* tetragonal Co3Pt (I4/mmm, tetragonal): PBEsol+SOC average DOS within approximately ±0.4 eV of the Fermi level 1.185 states/eV per atom, maximum local spin moment 1.678 μB, magnitude of the largest atomic orbital magnetic moment 0.075 μB
* trigonal Cs6TeSe5 (P31m, trigonal): PET-OMat-S+D3(BJ) (machine-learned potential) c44 6.83 GPa, highest Gamma-point phonon wavenumber of the calculated cell 252.8 cm^-1, isotropic Poisson ratio (VRH) 0.313, longitudinal acoustic velocity (polycrystalline average) 2.256 km/s, transverse wave speed cT in a polycrystalline solid 1.176 km/s, Debye temperature from elastic wave velocities 110.0 K
* rock-salt KBr (Fm-3m): DFT-r2SCAN relative permittivity εr (electronic contribution, averaged over directions) 2.445, n_avg (long-wavelength limit, mean over directions) 1.564, optical anisotropy Δn (ne − no) 0.000; vs expt.: electronic permittivity = 2.35 (rocksalt, long-wavelength electronic), refractive index = 1.54 (infrared window material)
* tetragonal MnCoZn2 (P4/mmm, tetragonal): MACE-MPA-0 (machine-learned potential) c44 89.61 GPa, isotropic Poisson ratio (VRH) 0.334
* hexagonal AlSb (P6_3/mmc, hexagonal): PET-OMAD-S (machine-learned potential) average volume per atom 23.1 A^3/atom; vs expt.: AlSb (F-43m): volume = 28.86 Å³/atom (diffraction)
* Hf4ZnSn (P4/nmm), 2 + 2 superlattice: MACE-MPA-0 (machine-learned potential) average volume per atom 20.9 A^3/atom
* tetragonal CaPd2GeSi (I4mm, tetragonal): DFT-r2SCAN average volume per atom 18.0 A^3/atom
* Heusler TiCo2Si: DFT-PBEsol average DOS within approximately ±0.4 eV of the Fermi level 0.590 states/eV per atom, spin polarization near the Fermi level -4.04 %, maximum local spin moment 0.989 μB
* tetragonal CeZrS4 (P4/nmm, tetragonal), 2:2 superlattice: DFT-PBEsol average volume per atom 21.1 A^3/atom
* tetragonal SrAgIn2Sn (I4mm, tetragonal): DFT-r2SCAN average volume per atom 27.1 A^3/atom
* Ti2Cu3Ag3 (Pmm2), 1 + 1 superlattice: PET-MAD-S 1.6 (machine-learned potential) formation energy from the elements 0.08 eV atom⁻¹
* tetragonal BaCu2O2 (I4_1/amd, tetragonal): DFT-HSE06 theoretical band gap 2.69 eV